DFT results

At the r2SCAN meta-GGA level, Au4 Cu1 Sn1 (space group Cmmm, No. 65) shows an E_form of 0.0 eV/atom.
At the rVV10 level, Mo2 Nb1 Re1 Se8 (space group Pmm2, No. 25) shows an electronic DOS in a window of about ±0.4 eV centered on the Fermi energy of 0.471 states/eV per atom, an arithmetic mean of the Voigt and Reuss shear moduli of 29.15 GPa, an E_Hill of 72.99 GPa and a Voigt-Reuss-Hill Poisson ratio ν_VRH of 0.252.
According to SG4, F6 Na2 Sn1 (space group P3̄1m, No. 162) has a V/N of 14 Å^3/atom.
According to DFT (PBEsol), Bi3 In4 P1 (space group P4̄3m, No. 215) has a lowest q = 0 optical phonon frequency ν_opt (minus sign if imaginary) of 24.68 cm^-1.
According to r2SCAN meta-GGA, ordered Sc₀.₇₅Ga₀.₂₅N (space group Cmmm, No. 65) has a V/N of 11 Å^3/atom.
According to MACE-MPA-0 (machine-learned potential), ordered Mg₀.₂Cd₀.₂Zn₀.₆S (space group R3m, No. 160) has a lowest q = 0 optical phonon frequency ν_opt (minus sign if imaginary) of 36.70 cm^-1.
At the WC level, Cd2Fe3Si (space group R-3m) shows an electronic DOS in a window of about ±0.2 eV centered on the Fermi energy of 0.800 states/eV per atom, a spin polarisation near the Fermi level of -56.47 % and a largest local spin magnetic moment μ_spin of 2.124 Bohr magnetons.
According to RPA@r2SCAN, Au1 Ni1 O2 (space group R3̄m, No. 166) has an E_form of -0.6 eV/atom.
At the DFT (PBEsol) level, BaSrPt2Ge6 (space group Amm2) shows an electronic DOS in a window of about ±0.2 eV centered on the Fermi energy of 0.321 states/eV per atom.
At the DFT-LDA level, CaGeO3 perovskite (space group Pnma) (-0.75% biaxial strain in the (100) plane) shows a calculated Eg^dir of 2.479 eV.
At the DFT (PBEsol) level, TaCu5 (space group P4/mmm) shows a ρ(300 K) of 13 uOhm cm.
At the HSE06 hybrid DFT level, Ni1 P2 V1 (space group P6₃/mmc, No. 194) shows an electronic DOS in a window of about ±0.2 eV centered on the Fermi energy of 0.304 states/eV per atom.
According to r2SCAN meta-GGA, Cu2 Ni1 (space group Cmcm, No. 63) has an electronic DOS in a window of about ±0.2 eV centered on the Fermi energy of 0.444 states/eV per atom, a Drude plasma energy ħω_p averaged over directions of 5.125 eV and a direction-averaged ρλ of 10.64 10⁻¹⁶ Ω m².
At the DD-r2SCANH level, defect chalcopyrite MnGa₂S₄ ((001) in-plane biaxial strain of -1.5%) shows a net magnetization of 0.7 μB/atom.
At the vdW-DF3-opt1 level, KMg3ZnPAs2 (space group Pmm2) shows a calculated Eg^dir of 1.111 eV.
According to r2SCAN meta-GGA, Al4 Cu1 Ir2 Pt1 (space group P4mm, No. 99) has a ρ_calc of 11.53 g/cc, a mean nearest-neighbour (NN) spacing of 2.590 Å, a cell parameter a of 3.004 Å, a unit-cell parameter c of 11.99 Å and a mean Pt-site bond distance (CN = 14) of 2.794 Å.
At the GFN1-xTB (tight binding) level, C1 Ge4 Si1 (space group P3m1, No. 156) (at 1.5 GPa) shows a lowest q = 0 optical phonon frequency ν_opt (minus sign if imaginary) of 45.79 cm^-1.
At the SCAN+rVV10 level, Al1 K1 O2 (space group P6₃/mmc, No. 194) shows an E_form of -2.7 eV/atom. Measurements on Al1 K1 O2 (Pbca) find a formation enthalpy of -1141 kJ/mol, or -2.956 eV/atom (298 K).
At the AM05 level, Ir1 Ru1 Sn1 Ti1 (space group I4̄m2, No. 119) shows an E_form of -0.6 eV/atom.
According to r2SCAN+D3(BJ), I2 Sr2 Te1 (space group P3̄m1, No. 164) (ε_biax = +2% in the (0001) plane, all other strains zero) has a lowest q = 0 optical phonon frequency ν_opt (minus sign if imaginary) of 43.00 cm^-1.
According to optB86b-vdW, Th3N4 (space group R-3m) has a V/N of 17 Å^3/atom. In the lab, it shows a volume of 16.94 Å³/atom (diffraction).
At the OFR2 level, Mg5 Se3 Te3 Zn1 (space group R3, No. 146) shows a conduction-band effective mass of 0.21 m₀.
At the PBEsol+D3 level, Al1 B1 Cu2 S4 (space group I4̄, No. 82) (remark: doubtful: it includes the strain energy of another functional's geometry) shows an E_form of -0.7 eV/atom.
At the DFT-LDA level, ordered InP₀.₅Sb₀.₅ (space group R3m, No. 160) shows a ΘD (elastic) of 234.7 K.
According to PET-MAD-S 1.6 (machine-learned potential), Y1 Zn2 Zr1 (space group Amm2, No. 38) has an arithmetic mean of the Voigt and Reuss shear moduli of 31.03 GPa, an E_Hill of 81.18 GPa, a Voigt-Reuss-Hill Poisson ratio ν_VRH of 0.308, a longitudinal wave velocity of the polycrystalline aggregate of 4.248 km/s, a transverse acoustic velocity vT in polycrystalline form of 2.236 km/s and a ΘD (elastic) of 270.7 K.
At the HSE06 hybrid DFT level, Zr8TaW (space group P-1) shows a transverse acoustic velocity vT in polycrystalline form of 2.173 km/s and a ΘD (elastic) of 258.9 K.
According to DFT (PBEsol), BC8 Si (uniaxially strained by +3% along [001]) has an elastic strain energy of 7.071 meV/atom and a σ (uniaxial, tension positive) of 4.444 GPa.
According to r2SCAN meta-GGA, ordered In₁.₅Al₁.₅NAs₂ (space group P3m1, No. 156) has a lowest q = 0 optical phonon frequency ν_opt (minus sign if imaginary) of 32.72 cm^-1.
At the DFT-LDA level, Ir2 Ni1 (space group P3̄m1, No. 164) (uniaxial strain ∥ [112̄0]: +2%, transverse dimensions constant) shows a calculated band-gap energy of 0.0 eV.
According to SevenNet-l3i5 (machine-learned potential), O6 Pb2 Ru1 Sr1 (space group R3̄, No. 148) has a V/N of 16 Å^3/atom.
According to DFT (PBEsol), Ag1 Cl1 S1 Sr1 (space group P4/nmm, No. 129) (uniaxially strained by +2.4% along [001]) (remark: doubtful) has an ε∞ (isotropic average) of 5.913 and a directionally averaged long-wavelength refractive index of 2.432.
At the HSE06 hybrid DFT level, C3 Si1 Ti1 W1 (space group P3m1, No. 156) shows an electronic DOS in a window of about ±0.2 eV centered on the Fermi energy of 0.285 states/eV per atom.